With DFT-PBEsol, we obtain for cubic ScAuGe (#216) (+1.6% uniaxial strain along [111]) a volume of 20 Å^3/atom. In experiments on unstrained ScAuGe (P63mc), the volume is 18.34 Å³/atom (diffraction).
With r²SCAN+D4, we obtain for orthorhombic K₃NaAg₂Te₃ (#38) a volume of 30 Å^3/atom.
Calculations on Ga3Al3B2As8 (R3m) with PET-MAD-S 1.6 (machine-learned potential) yield a volume of 21 Å^3/atom.
With DFT-r2SCAN, we obtain for Ta2O5 (Pmmn) (+0.8% biaxial strain in the (100) plane) a volume of 14 Å^3/atom. Measurements on unstrained Ta2O5 (Pmmm) find a volume of 12.73 Å³/atom (diffraction).
Calculations on monoclinic Ta₄NbW (#12) with r²SCAN+D3(BJ) yield a volume of 17 Å^3/atom.
With MACE-MPA-0 (machine-learned potential), we obtain for LaRh2PdB (P4/mmm) a volume of 16 Å^3/atom.
With DFT (LDA), we obtain for monoclinic PbSnSSe (#10) (-1% uniaxial strain along [100]) a volume of 26 Å^3/atom.
With MACE-MPA-0 (machine-learned potential), we obtain for chalcopyrite ZnGeP2 (I-42d) (+1.2% biaxial strain in the (001) plane) a volume of 21 Å^3/atom. Experimentally, unstrained ZnGeP2 (I-42d) has a volume of 20.05 Å³/atom (diffraction).
With DFT-HSE06, we obtain for CaAuCu (Imm2) a volume of 21 Å^3/atom.
Calculations on orthorhombic Sc₂NiZn (#38) with DFT-PBEsol yield a volume of 17 Å^3/atom.
Calculations on Au2Pb2BiSb (P-4m2) with DFT-r2SCAN yield a volume of 28 Å^3/atom.
Calculations on hexagonal SrPdGa (#187) with SevenNet-l3i5 (machine-learned potential) yield a volume of 25 Å^3/atom.
Calculations on hexagonal LaTlO₃ (#194) with DFT-PBEsol yield a volume of 16 Å^3/atom.
Calculations on trigonal GaAl₃AsSb₃ (#156) (+2.4% uniaxial strain along [0001]) with PBEsol+D3(BJ) yield a volume of 27 Å^3/atom.
Calculations on SnGe3Si6 (Imm2) (+1.5% biaxial strain in the (100) plane) with DFT-PBEsol yield a volume of 22 Å^3/atom.
With TM, we obtain for ScGaAl2N4 (Cmmm) a volume of 9 Å^3/atom.
With r²SCAN+D3(BJ), we obtain for SiC (Cmmm) (at 8 GPa) a volume of 13 Å^3/atom. As measured, SiC (R3m) at ambient pressure has a volume of 10.36 Å³/atom (diffraction).
With DFT (LDA), we obtain for Na2TlPSe4 (I-42m) (at 4 GPa) a volume of 23 Å^3/atom.
Calculations on tetragonal NaAgC₂ (#123) with PBEsol+D3 yield a volume of 18 Å^3/atom.
Calculations on Pb2HfZrO6 (Imm2) with DFT-PBEsol yield a volume of 15 Å^3/atom.
With DFT-PBEsol, we obtain for tetragonal BaPtNiAs₂ (#119) a volume of 21 Å^3/atom.
Calculations on MoSi2-type Ti2Pd (I4/mmm) (-1.5% biaxial strain in the (110) plane) with DFT-HSE06 yield a volume of 16 Å^3/atom. When unstrained Ti2Pd (I4/mmm) is measured, the volume is 16.00 Å³/atom (diffraction).
Calculations on hexagonal YFCl₂ (#194) with DFT (LDA) yield a volume of 20 Å^3/atom.
Calculations on monoclinic IrSbAs (#14) with DFT-r2SCAN yield a volume of 20 Å^3/atom.
Calculations on triclinic MnCr₂Se₄ (#2) with DFT-PBEsol yield a volume of 18 Å^3/atom.
Calculations on orthorhombic Li₅AgCu₄ (#65) with PET-MAD-S 1.6 (machine-learned potential) yield a volume of 14 Å^3/atom.
With rVV10, we obtain for triclinic ZnAsSe₂S (#2) a volume of 24 Å^3/atom.
Calculations on Cd3Zn2Te5 (I-4m2) with r²SCAN+rVV10 yield a volume of 32 Å^3/atom.
With GAM, we obtain for Ga2AsSb (P3m1) (at 8 GPa) a volume of 25 Å^3/atom.
Calculations on InBiO2 (C2/m) with DFT-HSE06 yield a volume of 17 Å^3/atom.
With r²SCAN+D3(BJ), we obtain for CuCl3 (C2/m) a volume of 22 Å^3/atom.
Calculations on cubic Hf₃InN (#221) with DFT-r2SCAN yield a volume of 18 Å^3/atom.